Computed values

Within SevenNet-l3i5 (machine-learned potential), NbTaInC (niobium tantalum indium carbide) (P-3m1) (remark: without LO-TO splitting) is found to have a top zone-centre optical mode of 586 1/cm.
Within PET-OMat-S (machine-learned potential), MnPt2Sb (manganese platinum antimonide) (Fm-3m) (remark: without LO-TO splitting) is found to have a top zone-centre optical mode of 154 1/cm.
Within DFT (PBEsol), GaP (gallium phosphide) (R-3m) (remark: without LO-TO splitting) is found to have a top zone-centre optical mode of 459 1/cm. Experimentally, GaP (zinc blende, F-43m) has a highest zone-centre phonon of 367 cm⁻¹ (Raman spectroscopy).
InCrGaF6 (indium chromium gallium fluoride) (C2) was studied in HISS (remark: without LO-TO splitting), where its top zone-centre optical mode equals 538 1/cm.